Simulation summary

- SbNbTe4, sheet, uniaxial strain εyy = +1%, y in-plane and ⊥ shortest lattice vector: DFT (LDA) calculated Eg 0.00 eV
- monoclinic Ga6PAs5 (Cm, monoclinic), (001) plane strained biaxially by -0.75%: MACE-MPA-0+D3(BJ) (machine-learned potential) E_strained − E_unstrained 1.299 meV atom⁻¹, mean biaxial stress (tension positive) -1.253 GPa
- monoclinic InB5AsSb5 (Cm, monoclinic): DFT-r2SCAN formation energy per atom 0.37 eV per atom
- cubic Mo (Fm-3m, cubic): PET-OMat-S (machine-learned potential) cell volume per atom 16.0 Å3/atom [observed: Mo (Im-3m): volume 15.57 Å³/atom (diffraction)]
- trigonal Cd2CaP2 (P-3m1, trigonal), (0001) in-plane biaxial strain of +2%, no out-of-plane cell relaxation: DFT-PBEsol hole effective mass mh* harmonically averaged over directions 0.375 m₀, E_strained − E_unstrained 8.059 meV atom⁻¹, mean biaxial stress (tension positive) 3.100 GPa
- In2SeS (P-6m2): PET-OMat-S+D3(BJ) (machine-learned potential) arithmetic mean of the Voigt and Reuss shear moduli 16.22 GPa, Young's modulus (Voigt–Reuss–Hill average) 41.49 GPa, second-order elastic constant C11 70.80 GPa, second-order elastic constant C12 27.13 GPa, second-order elastic constant C13 13.68 GPa, second-order elastic constant C33 43.54 GPa
- hexagonal MoCrN2 (P-6m2, hexagonal): rSCAN (remark: not the ground state) net magnetization 0.38 μ_B/atom
- RbKSn2O3 (R-3m), -1% biaxial strain in the (0001) plane: HSE06@PBE calculated Eg^dir 1.575 eV
- tetragonal WSi2 (I4/mmm, tetragonal), -2.25% strain along the [100] axis, no transverse cell relaxation: DFT-PBE (remark: doubtful: differences from other cells or methods may come from unequal k-meshes, smearings or other settings) frequency of the lowest Γ-point optical mode (negative values denote imaginary frequencies) 266.3 cm-1
- tetragonal NbRuPb2O6 (P4/mbm, tetragonal): MACE-MPA-0 (machine-learned potential) cell volume per atom 13.5 Å3/atom
- 8H-SiC, ε_[11-20] = +1.5%, uniaxial: Tersoff (force field) E_strained − E_unstrained 3.231 meV atom⁻¹, σ (uniaxial, tension positive) 6.649 GPa
- NiAs-type TiSb (P63/mmc), +3% uniaxial strain along [0001]: DFT-PBEsol a 3.927 Å, cell parameter along the c axis 6.397 Å, density 6.594 g/cc, mean NN distance 2.774 Å, shortest Sb–neighbor distance in the first coordination shell 2.774 Å, longest Sb bond length in the first coordination shell 2.774 Å [observed: unstrained TiSb (NiAs type, P63/mmc): a = 4.07 Å (X-ray diffraction)]
- orthorhombic Mg2Ca2OF6 (Pmmn, orthorhombic): SevenNet-l3i5 (machine-learned potential) formation energy per atom -3.52 eV per atom
- trigonal ZnCdS2 (P3m1, trigonal): AM05 frequency of the lowest Γ-point optical mode (negative values denote imaginary frequencies) 59.38 cm-1
- monoclinic WHfO5 (C2/m, monoclinic), ordering with Cm symmetry, 71% of pairs unlike: PET-OMat-S (machine-learned potential) energy relative to the Pm ordering -42.83 meV atom⁻¹
- α-Al2O3: DFT-PBE (remark: without LO-TO splitting) highest optical phonon frequency at Γ 718 cm-1 [observed: highest zone-centre phonon 751 cm⁻¹ (corundum, ceramic, Raman backscattering)]
- tetragonal GaBaLiP2 (I-4m2, tetragonal), ε_[001] = -1%, uniaxial: PBE+D3 calculated Eg^dir 0.508 eV
- monoclinic ZrGeSi2O8 (C2/m, monoclinic), P = 6 GPa: MS2 cell volume per atom 9.2 Å3/atom
- hexagonal CrMg2B6 (P6/mmm, hexagonal): DFT-r2SCAN net magnetization 0.25 μ_B/atom
- zinc blende SiGe: rev-vdW-DF2 me* 0.27 m₀
- trigonal TaSi2C3 (P3m1, trigonal): DFT-PBEsol formation energy per atom 0.00 eV per atom
- GeBi3SbTe7 (P3m1): rev-vdW-DF2 hole effective mass mh* harmonically averaged over directions 0.084 m₀
- B1 MgTe, (001) plane strained biaxially by +0.5%: WC cell volume per atom 26.1 Å3/atom [observed: unstrained MgTe (P63mc): volume 32.42 Å³/atom (diffraction)]
- monoclinic W6C5 (C2/m, monoclinic): PET-OMat-S (machine-learned potential) frequency of the lowest Γ-point optical mode (negative values denote imaginary frequencies) 96.21 cm-1